According to DFT-PBE, Na4MgTe2Cl2 (#139) (-2.25% strain applied along the [110] axis) has a lattice parameter a of 5.836 Å, a c of 13.84 Å, a mass per unit volume of 3.117 g/cm³, an average nearest-neighbor distance of 2.786 Å, a minimum first-shell distance around Cl of 2.602 Å and an average Poisson strain of 0.721 %. At the DFT-PBE level, R8 elemental silicon (#148) shows a lattice parameter a of 9.454 Å, a c of 5.669 Å, a mass per unit volume of 2.551 g/cm³, an average nearest-neighbor distance of 2.370 Å, a minimum first-shell distance around Si of 2.366 Å and a largest Si–ligand distance in the first coordination shell of 2.426 Å. Experimentally, Si (α) has a density of 2.33 g/cm³ (298 K). At the DFT-PBE level, TiSi2O6 (#5) shows a lattice parameter a of 9.460 Å, a lattice parameter b of 5.043 Å, a c of 5.757 Å, a mass per unit volume of 2.419 g/cm³, an average nearest-neighbor distance of 1.651 Å and a conventional-cell β of 91.18 deg. At the DFT-r2SCAN level, Cu3V2Sb4 (#194) (-2.25% strain applied along the [1-100] axis) shows a lattice parameter a of 8.393 Å, a c of 5.284 Å, a mass per unit volume of 7.914 g/cm³, an average nearest-neighbor distance of 2.615 Å, a minimum first-shell distance around Cu of 2.642 Å and a largest Cu–ligand distance in the first coordination shell of 2.869 Å. According to DFT-PBEsol, Sb (Pm-3m) (at 0.5 GPa) has a lattice parameter a of 3.055 Å, a mass per unit volume of 7.091 g/cm³, an average nearest-neighbor distance of 3.055 Å, a minimum first-shell distance around Sb of 3.055 Å, a largest Sb–ligand distance in the first coordination shell of 3.055 Å and a relative volume variation of -0.819 %. Experiment gives Sb (Pm-3m) at ambient pressure a = 3.16 Å (diffraction). Experiment gives Sb (R-3m) at ambient pressure a density of 6.7 g/cm³ (cast). At the DFT-PBEsol level, ZrTaNb4N6 (P3m1) (+0.75% biaxial strain in the (0001) plane) shows a lattice parameter a of 3.003 Å, a c of 16.49 Å, a mass per unit volume of 9.384 g/cm³, an average nearest-neighbor distance of 2.198 Å, a minimum first-shell distance around Nb of 2.173 Å and a largest Nb–ligand distance in the first coordination shell of 2.226 Å. At the DFT-PBE level, Lu2TaNbO8 (#3) shows a lattice parameter a of 5.099 Å, a lattice parameter b of 5.488 Å, a c of 5.280 Å, a mass per unit volume of 8.496 g/cm³, an average nearest-neighbor distance of 1.979 Å and a conventional-cell β of 95.94 deg. According to DFT-PBE, monoclinic hafnium dioxide (#14) (+2% strain applied along the [010] axis) has a lattice parameter a of 5.123 Å, a lattice parameter b of 5.313 Å, a c of 5.301 Å, a mass per unit volume of 9.822 g/cm³, an average nearest-neighbor distance of 2.101 Å and a minimum first-shell distance around O of 2.068 Å. Measurements on HfO2 (P21/c) find a = 5.117, b = 5.175, c = 5.291 Å (on the paper's own axes). Measurements on unstrained HfO2 (monoclinic, baddeleyite type, P21/c) find a density of 10.108 g/cm³ (298 K, X-ray density). According to DFT-r2SCAN, MgCd2ZnTe4 (#6) (at p = 6 GPa) has a lattice parameter a of 7.570 Å, a lattice parameter b of 4.366 Å, a c of 7.605 Å, a mass per unit volume of 5.784 g/cm³, an average nearest-neighbor distance of 2.638 Å and a minimum first-shell distance around Zn of 2.571 Å. At the DFT-PBE level, Ca2Si3C (#155) (-2.4% strain applied along the [1-100] axis) shows a lattice parameter a of 8.235 Å, a c of 10.71 Å, a mass per unit volume of 2.747 g/cm³, an average nearest-neighbor distance of 2.298 Å, a minimum first-shell distance around Si of 1.958 Å and a largest Si–ligand distance in the first coordination shell of 1.965 Å. At the DFT-PBE level, Hf2Zr3O10 (#12) shows a lattice parameter a of 11.96 Å, a lattice parameter b of 3.606 Å, a c of 8.833 Å, a mass per unit volume of 7.918 g/cm³, an average nearest-neighbor distance of 2.199 Å and a conventional-cell β of 119.5 deg. At the DFT (LDA) level, GeSi3C3Sn (#6) (at p = 2.5 GPa) shows a lattice parameter a of 5.605 Å, a lattice parameter b of 3.291 Å, a c of 5.823 Å, a mass per unit volume of 4.818 g/cm³, an average nearest-neighbor distance of 1.958 Å and a minimum first-shell distance around C of 1.857 Å.